DFT results

## Na2AgTlF6 (R3), neutral Tl-on-Ag antisite, 40-atom cell
evGW@r²SCAN results
calculated largest spacing between adjacent energy levels near the Fermi level: 6.038 eV
calculated occupied-unoccupied gap: 6.038 eV

## ordered In$_{0.75}$Al$_{0.25}$As (Cm), Ti-on-Al substitution (Ti$_{\mathrm{Al}}$) (site 2 of 2), 1 in 6
HSE06 results
calculated largest spacing between adjacent energy levels near the Fermi level: 0.834 eV
calculated occupied-unoccupied gap: 0.834 eV
M$_{tot}$ per cell: 1 μB
largest atomic spin magnetic moment: 0.912 μB

## β-Ga2Se3 (Cc), Ca substituting for Ga (site 2 of 2), 1 in 20
r2SCAN results
M$_{tot}$ per cell: 1 μB
largest atomic spin magnetic moment: 0.293 μB

## juangodoyite Na2CuC2O6 (P21/c), Li substituting for Na, 1 in 8
DSH results
calculated occupied-unoccupied gap: 8.104 eV
M$_{tot}$ per cell: 4 μB
largest atomic spin magnetic moment: 0.877 μB

## orthorhombic CuGeO$_{3}$ (Pmma), freestanding sheet, 2 layers
MACE-MPA-0+D3(BJ) (machine-learned potential) results
remark: not the ground state
cleavage energy E$_{cl}$: 0.76 J m-2

## α-MoB
r²SCAN+SOC results
remark: doubtful: it includes the strain energy of another functional's geometry
formation energy per atom: -0.52 eV/atom
experiment: formation enthalpy = -104 kJ/mol (at 298 K)

## ordered InP$_{0.75}$As$_{0.25}$ (P3m1), (11$\bar{2}$0) face, 8.4 Å film
PBEsol results
electron affinity χ: 3.93 eV

## Pt$_{2}$NbZr$_{5}$ (P$\bar{4}$m2)
LDA results
remark: doubtful: it includes the strain energy of another functional's geometry
ΔH$_{mix}$ relative to Nb$_{3}$Pt (Pm$\bar{3}$n) and Zr$_{3}$Pt (Pm$\bar{3}$n): -2.088 meV per atom

## Ti2Te3 (R-3)
r2SCAN results
lattice parameter a: 6.795 Å
unit cell dimension c: 19.01 Å

## Al$_{3}$Ga$_{2}$Zr (C2/c), (001) face, 11.7 Å film
HSE12s results
vacuum work function: 4.06 eV

## VHf$_{2}$N$_{2}$ (C2/m)
PBEsol results
average volume per atom: 12.3 Å³/atom

## Sn$_{3}$NiPt$_{2}$La$_{3}$ (P$\bar{6}$2m), (10$\bar{1}$0) face, 19.7 Å film
BEEF-vdW results
remark: doubtful: it includes the strain energy of another functional's geometry
E$_{surf}$: 1.06 J m-2